Simulation summary

Compound; Space group; Theory; Cell volume per atom [Å³/atom]; experiment
Sr₂Pt₃CuZn₄ intermetallic; #115; DFT (r2SCAN); 19.3; -
PdPtSi₂ (palladium platinum silicide); #11; DFT (r2SCAN); 14.9; -
Y₂Pt₄Al₃Ge (yttrium platinum aluminum germanide); #115; DFT (r2SCAN); 18.1; -
Rb₂Tl₂CdF₆ (rubidium thallium cadmium fluoride); #12; DFT (r2SCAN); 22.0; -
Cd₂H₂Mg₂O₅; #164; r2SCAN+rVV10; 9.9; -
Mg₂Ag₅Ga₄ intermetallic; #2; DFT (r2SCAN); 17.8; -
Li₂YPuF₈ (lithium yttrium plutonium fluoride); #82; DFT (r2SCAN); 12.6; -
TiCo₄Si₂ (titanium cobalt silicide); #136; DFT (r2SCAN); 12.1; -
CaFeO₈S₂; #12; r2SCAN+U; 12.7; -
F₃ORe; #136; r2SCAN+rVV10; 12.3; -
K4Ac3BiO8; R-3m; DFT (r2SCAN); 19.4; -
Cs₄CaSn₃Se₉ (cesium calcium tin selenide); #146; r2SCAN+rVV10; 33.8; -
LiCdN; R3m; DFT (r2SCAN); 14.6; -
Sc₅Au₆Al intermetallic; #71; DFT (r2SCAN); 18.7; -
CrI2·2H2O; C2/m; r2SCAN+U+rVV10; 16.9; -
Rb₃CoCl₅ (rubidium cobalt chloride); #140; r2SCAN+U+rVV10; 29.3; -
BaSr₄Mg intermetallic; #123; DFT (r2SCAN); 51.9; -
AgHgO₄P; #43; DFT (r2SCAN); 13.7; -
SrAu₂Si₂ (strontium gold silicide); #139; DFT (r2SCAN); 19.9; volume 19.36 Å³/atom (diffraction)
AtO₆RbSr₂; #148; DFT (r2SCAN); 17.7; -
Br₃Hg₃Sb; #6; r2SCAN+rVV10; 33.6; -
PaCrAl intermetallic; #12; DFT (r2SCAN); 18.6; -
C₁₈H₁₆O₅; #2; r2SCAN+rVV10; 9.0; -
Ac3FeGa2O9; P-3m1; r2SCAN+U; 12.4; -
TaTcRuSi (tantalum technetium ruthenium silicide); #216; DFT (r2SCAN); 14.2; -
Cl₃FMgTl₂; #71; r2SCAN+rVV10; 23.5; -
CaAg₆O₈ (calcium silver oxide); #225; DFT (r2SCAN); 16.2; -
Ba2IrAuGe; P4/nmm; DFT (r2SCAN); 31.1; -
Nb₂Ni₉Al intermetallic; #123; DFT (r2SCAN); 11.7; -
Ta₆NbRh intermetallic; #38; DFT (r2SCAN); 17.4; -
Ba₅InSe₆ (barium indium selenide); #12; r2SCAN+rVV10; 34.5; -
ordered Sr₀.₄Ca₀.₆; #43; DFT (r2SCAN); 48.5; -